First-principles data

According to MACE-MPA-0 (machine-learned potential), Pt3NiGeSi3 [Pm] has a bulk modulus of 171 GPa.
At the DFT-PBEsol level, actinium [Fm-3m] shows a bulk modulus of 26 GPa.
According to DFT (LDA), rhombohedral NaAsF6 [R-3] (remark: doubtful: the cell is unstable against strain in DFT) has a bulk modulus of 41 GPa.
At the DFT-PBE level, NaLaZr2O6 (sodium lanthanum zirconium oxide) [P4/mmm] shows a bulk modulus of 157 GPa.
At the MEAM (force field) level, rock-salt aluminium nitride (at a pressure of 10 GPa) shows a bulk modulus of 328 GPa. In the lab, AlN (Fm-3m) at ambient pressure shows a bulk modulus of 295 GPa (powder, diamond anvil cell equation of state).
At the SevenNet-l3i5 (machine-learned potential) level, ScGaAl2O6 (scandium gallium aluminum oxide) [R3] shows a bulk modulus of 199 GPa.
At the DFT-PBEsol level, Yb3SnO (ytterbium tin oxide) [Pm-3m] shows a bulk modulus of 72 GPa.
According to DFT-PBEsol, RuRhAl2 [Fm-3m] has a bulk modulus of 218 GPa.
According to PET-OMat-S (machine-learned potential), HgZn4S5 (mercury zinc sulfide) [R3m] has a bulk modulus of 64 GPa.
At the MACE-MPA-0 (machine-learned potential) level, GeHf2N4 [Pm] shows a bulk modulus of 92 GPa.
According to PET-OMAD-S (machine-learned potential), Cd5SSe2Te2 [R3m] has a bulk modulus of 47 GPa.
According to SevenNet-l3i5 (machine-learned potential), Hf3ZrO8 [C2/c] has a bulk modulus of 167 GPa.
At the SevenNet-l3i5 (machine-learned potential) level, Cu2NbBiO6 (copper niobium bismuth oxide) [R-3] shows a bulk modulus of 122 GPa.
According to DFT-PBEsol, Ru4CSi3 [R3] has a bulk modulus of 228 GPa.
At the DFT-PBEsol level, MgHfO3 [R32] shows a bulk modulus of 166 GPa.
According to MEAM (force field), Ti3Ni3Al2 [Pm] has a bulk modulus of 143 GPa.
At the MACE-MPA-0 (machine-learned potential) level, PbZrO2Se [P4/mmm] shows a bulk modulus of 101 GPa.
At the DFT-r2SCAN level, PdCd intermetallic [P-6m2] (using the AgCd cell parameters) shows a bulk modulus of 68 GPa.
According to SevenNet-0 (machine-learned potential), Hf2SiN4 [Cc] has a bulk modulus of 169 GPa.
At the DFT-PBE level, In2AlAs3 (indium aluminum arsenide) [I-4m2] (using the In2AlP3 cell parameters) shows a bulk modulus of 90 GPa.
According to EAM (force field), Fe2CoPd intermetallic [P2/m] has a bulk modulus of 157 GPa.
According to PET-MAD-S 1.6 (machine-learned potential), In3As2Sb [I-4m2] has a bulk modulus of 51 GPa.
According to MACE-MPA-0+D3(BJ) (machine-learned potential), CdSn5O6 (cadmium tin oxide) [Cm] has a bulk modulus of 50 GPa.
At the DFT-PBEsol level, LiAgPtSn intermetallic [F-43m] shows a bulk modulus of 115 GPa.